## GeC (germanium carbide) [P63/mmc, hexagonal], sheet, number of layers: 2
rev-vdW-DF2 results
electron affinity (EA): 4.00 eV

## GeSi4 [C2/m, monoclinic], (001) slab, hydrogen-terminated film, 8.3 Å thick
PBEsol results
electron affinity (EA): 3.54 eV

## AsGaInN [P3m1, trigonal], (11-20) slab, 7.5 Å thick
PBEsol results
electron affinity (EA): 4.52 eV

## Ga2AlN3 [P3m1], (11-20) surface, 8.0 Å film
r2SCAN+rVV10 results
electron affinity (EA): 3.90 eV

## Ga5P2As3 [R3m], (11-20) surface, 8.0 Å film
PBE results
electron affinity (EA): 3.96 eV

## monoclinic gallium oxide, (100) slab, 17.9 Å thick
LDA results
electron affinity (EA): 5.22 eV
expt.: electron affinity = 4 eV (single crystal, (100) face, photoemission spectroscopy)

## NaCl-type potassium iodide, (001) slab, 18.0 Å thick
PBE results
electron affinity (EA): 1.83 eV
expt.: KI (Fm-3m): electron affinity = 1.2 eV

## Sb4SeTe5 [Cm, monoclinic], sheet, number of layers: 2
PBE0@PBE results
remark: doubtful
electron affinity (EA): 4.19 eV